At the RS-DDH level, FrKAlAgCl6 in F-43m, cubic shows a calculated E_gap of 4.91 eV.
At the HSE06 hybrid DFT level, SiGe in P-4m2 (+1% biaxial strain in the (100) plane) shows a calculated E_gap of 0.97 eV. In the lab, Si0.5Ge0.5 (alloy, amorphous) shows an optical gap of 1.43 eV (film, hydrogenated a-Si,Ge:H, about 50 at.% Ge, magnetron sputtered, Tauc plot).
According to DFT (PBEsol), Mn4Fe2PbSi in P-4m2 (remark: doubtful) has a calculated E_gap of 0.00 eV.
According to r2SCAN+rVV10, calcium indium tin oxide (CaIn2SnO6) in R-3, rhombohedral has a calculated E_gap of 2.81 eV.
At the AM05 level, sodium lanthanum indium chloride (NaLaIn2Cl6) in R3, rhombohedral shows a calculated E_gap of 3.55 eV.
At the PBEsol+SOC level, UPt4B in P6/mmm (+1.5% biaxial strain in the (11-20) plane, other dimensions held) shows a calculated E_gap of 0.00 eV.
According to TPSSh, yttrium silver selenide (YAgSe2) in C2/m, monoclinic (ε_biax = -1.5% in the (100) plane) has a calculated E_gap of 2.29 eV.
According to TPSS, TiPdSi in Pnma has a calculated E_gap of 0.00 eV.
According to PBEsol+D3(BJ), C4H6As10 in P21/c (at 2 GPa) has a calculated E_gap of 0.00 eV.
According to DFT-LDA, scandium copper oxide (Sc4CuO7) in C2/m, monoclinic has a calculated E_gap of 0.00 eV.
At the DSH level, ordered Cd0.6Zn0.4Te in Cm, monoclinic shows a calculated E_gap of 1.90 eV. Experiment gives Cd0.6Zn0.4Te (alloy, F-43m) a band gap of 1.84 eV (film, 4.5 K, exciton photoluminescence plus binding energy).
According to DFT (PBEsol), Mn2Fe2Ge2N in C2/m, monoclinic has a calculated E_gap of 0.00 eV.
At the r2SCANh level, C3H6N8O in P21/c, monoclinic (under 2 GPa) shows a calculated E_gap of 4.01 eV.
At the r2SCAN meta-GGA level, ordered ScIn0.5Ga0.5O3 in R3, rhombohedral (+0.75% axial strain in the [11-20] direction) shows a calculated E_gap of 3.88 eV.
At the r2SCAN+D3(BJ) level, Cu4Sb4Se3STe4 in Pm (-3% biaxial strain in the (001) plane) shows a calculated E_gap of 0.56 eV.
At the BEEF-vdW level, indium gallium telluride (InGaTe3) in R3m, rhombohedral shows a calculated E_gap of 0.00 eV.
At the HSE12 level, intermetallic Y2ZnIn in Fm-3m, cubic shows a calculated E_gap of 0.00 eV.
According to MS1, Pd4NiAuSn2 in Pmmm has a calculated E_gap of 0.00 eV.
At the HSE06 hybrid DFT level, MoHf2Se3Te3 in P3m1, trigonal shows a calculated E_gap of 0.00 eV.
At the HSE06 hybrid DFT level, L12 Pt3In in Pm-3m (-0.8% uniaxial strain along [110]) shows a calculated E_gap of 0.00 eV. In the lab, unstrained Pt3In (Cu3Au type, Pm-3m) shows a band gap of 0 eV (a metal, no gap).
According to DD-r2SCANH, rock-salt TlCl in Fm-3m, cubic (ε_biax = -2% in the (110) plane) has a calculated E_gap of 3.42 eV. When unstrained TlCl (cubic, Pm-3m) is measured, the band gap is 3.2 eV.
At the HSE06 hybrid DFT level, intermetallic TiPtAl in P63/mmc, hexagonal shows a calculated E_gap of 0.00 eV.
According to mBEEF, intermetallic Ba2Rh2Zn in C2/c, monoclinic has a calculated E_gap of 0.00 eV.
According to DFT-LDA, Nb2Au in I4/mcm has a calculated E_gap of 0.00 eV.